We ran r2SCAN on Ca3 Cr2 O14 Si4 (space group No. 15) and found that its mean atomic volume is 11.5 Å³ per atom.
When zirconium copper silicide (Zr₃Cu₄Si₄) (space group No. 71) is calculated with r2SCAN, the theoretical bandgap energy is 0.00 eV.
When 6H-barium titanate is calculated with HSE06, the magnetic moment per atom is 0.00 Bohr magnetons per atom.
When the (321) facet of pentaniobium trisilicide (space group No. 140) is calculated with r2SCAN, the γ_surf is 2.47 J m⁻².
We ran r2SCAN on calcium molybdenum oxide (Ca₃MoO₆) (space group No. 14) and found that its ion-clamped dielectric constant is 4.40, its frequency of the lowest Γ-point optical mode is 85 cm^-1 and its highest phonon frequency at Γ with the non-analytical term correction is 780 cm^-1.
We ran r²SCAN+rVV10 on HfTiC2 (space group R-3m) and found that its formation enthalpy is -1.02 eV per atom.
When Ba2Ta5O9 (space group P4/mmm) is calculated with the bands' velocities (r²SCAN, with PBEsol's spin-orbit correction), the unscreened plasma frequency (r2SCAN, spin-orbit corrected where applicable) is 3.12 eV.
We ran r²SCAN+rVV10 on Tl2HfTe3 (space group P21/m) and found that its lattice thermal conductivity along the a axis at 300 K from the Boltzmann transport equation with r2SCAN is 0.48 W/m·K, its b-axis lattice thermal conductivity at 300 K from the Boltzmann transport equation with r2SCAN is 0.84 W/m·K, its r2SCAN BTE lattice thermal conductivity along c at 300 K is 0.42 W/m·K, its phonon mean free path at 50% cumulative lattice thermal conductivity at 300 K (BTE, r2SCAN) is 12.0 nm, its Tr(κ_L)/3 of the isotopically pure material at 300 K (BTE, r2SCAN functional) is 0.58 W/m·K and its proportion of heat-carrying phonon scattering due to four-phonon interactions in an r2SCAN BTE calculation at 300 K is 12.4 %.
We ran r2SCAN on cesium sodium indium chloride (space group No. 225) and found that its theoretical direct gap E_g^dir is 3.73 eV. In experiments on Cs2NaInCl6 (Fm-3m), the optical gap is 4.9 eV (powder, UV-vis absorption).
When Pd3Sn4 (space group C2/m) is calculated with PBEsol, the mean atomic volume is 20.2 Å³ per atom.
We ran r²SCAN+U on the (120) facet of betaII-lithium zinc silicate and found that its γ_surf is 0.78 J m⁻².
When Zr₂Co₂Zn intermetallic (space group No. 71) is calculated with r²SCAN+rVV10, the magnetic moment per atom is 0.00 Bohr magnetons per atom.
When Ho2Ni2Al (space group Immm) is calculated with r2SCAN, the width of the photon-energy range with indefinite permittivity is 0.00 eV, the chroma in the L*a*b* color space is 2, the lightness L* is 79, the a* value is 0.00, the b* is 2 and the lowest principal plasma energy is 2.81 eV.
When As1 Ni1 O4 Rb1 (space group No. 148) is calculated with r²SCAN+U, the mean atomic volume is 15.4 Å³ per atom.
When the (010) facet of Ge4 Se1 Th5 (space group No. 71) is calculated with r2SCAN, the γ_surf is 0.90 J m⁻².
We ran r2SCAN on magnesium mercury selenide (Mg₃Hg₂Se₅) (space group No. 119) and found that its r2SCAN λ_ep at a hole doping of 0.1 h⁺/atom is 0.32, its logarithmic average phonon frequency ω_log at 0.1 holes per atom in r2SCAN is 5.4 meV, its r2SCAN superconducting transition temperature from anisotropic theory with 0.1 holes per atom is 0.0 K and its superconducting T_c at 0.1 holes/atom (r2SCAN) is 0.0 K.
When Ge5Te6 (space group R-3m) is calculated with vdW-DF-cx, the density ρ is 6.41 g/cc, the energy above the lowest-energy combination of other phases is 8 meV/atom and the DOS at E_F is 0.56 per eV per atom.
When strontium phosphide (SrP) (space group No. 189) is calculated with r2SCAN, the lattice thermal conductivity along the most conductive direction at 300 K (BTE, r2SCAN) is 5.54 W/m·K.
We ran r2SCAN on the (001) surface of Nd2Te4O11 (space group C2/c) and found that its γ_surf is 0.30 J m⁻².
We ran r²SCAN+rVV10 on KPbPS4 (space group Pnma) and found that its compression modulus is 24 GPa.
We ran r2SCAN on Ca₃YPt₄ intermetallic (space group No. 6) and found that its ρ(300 K) for 8 nm × 8 nm wire from r2SCAN is 23.3 μΩ cm.
We ran Boltzmann equation in r²SCAN on barium scandium oxide (Ba₂Sc₂O₅) (space group No. 46) (temperature: 300) and found that its average lattice thermal conductivity at 300 K from the Boltzmann transport equation with r2SCAN is 3.19 W/m·K, its smallest principal value of the lattice thermal conductivity tensor at 300 K calculated with the r²SCAN functional is 2.71 W/m·K, its ratio of the largest to the smallest principal lattice thermal conductivity at 300 K calculated with r2SCAN is 1.41, its mean phonon Γ/ω (r2SCAN, 300 K) is 3.5 % and its off-diagonal fraction κ_OD/κ_L at 300 K (BTE, r2SCAN) is 14.38 %.
We ran r²SCAN+DMFT at 600 K on silver iridium oxide (Ag₂IrO₄) (space group No. 12) (remark: with mostly assumed scattering) and found that its κ_el (DMFT, PM phase, T = 600 K) is 7.6 W/m·K and its S²σ (paramagnetic, DMFT, T = 600 K) is 0.0 μW/(cm K²).
We ran r²SCAN+rVV10 on scandium hafnium selenide (Sc₂HfSe₄) (space group No. 65) and found that its compression modulus is 71 GPa.